Simulation summary

WPd (P4/mmm) was studied in PW91, where its calculated band-gap energy equals 0.0 eV.
Within DFT-PBE, ScAlO3 (R3c) (+3.6% uniaxial strain along [11-20], other dimensions held) is found to have a calculated band-gap energy of 4.5 eV.
Within revPBE, LiRhGa2 (Fm-3m) is found to have a calculated band-gap energy of 0.0 eV. In experiments on it, the band gap is 0 eV (a metal, no gap).
Within optB86b-vdW, Ge₂SbAlTe₅ (P3m1) (-1% biaxial strain in the (0001) plane) is found to have a calculated band-gap energy of 0.0 eV.
AgGaSeTe (Cc) was studied in HSE06@PBE, where its calculated band-gap energy equals 1.1 eV.
ordered W₀.₂₅Mo₀.₇₅N (P6₃mc) (+2% biaxial strain in the (0001) plane, other dimensions held) was studied in WC, where its calculated band-gap energy equals 0.0 eV.
Within rVV10, ordered Ni₂Si₀.₅Ge₀.₅ (P6̄m2) is found to have a calculated band-gap energy of 0.0 eV.
Ga₅AlAs₆ (Cm) was studied in HSE06@PBE, where its calculated band-gap energy equals 1.0 eV.
Within DFT (r2SCAN), ordered Ta₁.₅Nb₁.₅Si (R32) is found to have a calculated band-gap energy of 0.0 eV.
Cs2AgAsCl6 (Fm-3m) (on the lattice of Cs2AgSbCl6) was studied in hybrid DFT (HSE06), where its calculated band-gap energy equals 2.4 eV.
Within HSE06@PBE, strontium aluminum tantalate (P4/mmm) is found to have a calculated band-gap energy of 3.0 eV.
Within PBEsol+D3, Bi₂SbTe₃ (P3m1) (+2.4% uniaxial strain along [1-100], other dimensions held) is found to have a calculated band-gap energy of 0.0 eV.
Within DFT (LDA), rhombohedral BaTiO3 (R3m) is found to have a calculated band-gap energy of 2.1 eV. As measured, BaTiO3 (P4mm) has a band gap of 3.2 eV (undoped).
Within DFT (r2SCAN), Ru₂Ir₂Cu₃Al₇ (P4mm) is found to have a calculated band-gap energy of 0.0 eV.
Within HSE06@PBE, molybdenum trioxide-II is found to have a calculated band-gap energy of 3.5 eV. As measured, MoO3 (α) has a band gap of 3.0 eV (approximate, reported values vary from 2.7 to 3.2 eV).
TiSi (Cmmm) (+2% uniaxial strain along [010]) was studied in DFT-PBE, where its calculated band-gap energy equals 0.0 eV. Experiment gives unstrained TiSi (Pnma) a band gap of 0 eV (metallic, no gap).
Within hybrid DFT (HSE06), ordered Sn₀.₁₈₇₅Si₀.₃₁₂₅Ge₀.₅ (Cm) (Cm order with 50% unlike pairs) is found to have a calculated band-gap energy of 0.6 eV.
LaPt₂GeSn (Pmm2) was studied in DFT-PBE, where its calculated band-gap energy equals 0.0 eV.
ordered Sn₀.₅Si₀.₅O₂ (Cmmm) was studied in LDA (VWN), where its calculated band-gap energy equals 2.1 eV.
MgZn4SeTe4 (Imm2) was studied in HSEsol, where its calculated band-gap energy equals 2.0 eV.
HfSnS₃Se (P3m1) was studied in PBE+D3(BJ), where its calculated band-gap energy equals 0.6 eV.
Within DFT-PBE, Hf₃Al₃C₅ (P6₃/mmc) (+2% biaxial strain in the (10-10) plane, other dimensions held) is found to have a calculated band-gap energy of 0.0 eV.
Within PBE0, MgZn2S3 (P3m1) (+3% biaxial strain in the (0001) plane) is found to have a calculated band-gap energy of 4.1 eV.
Within DFT (LDA), lithium bismuthate (R3̄c) (on the lattice of LiNbO3) is found to have a calculated band-gap energy of 1.3 eV. In the lab, unstrained LiBiO3 (Pccn) shows an optical gap of 1.8 eV (diffuse reflectance).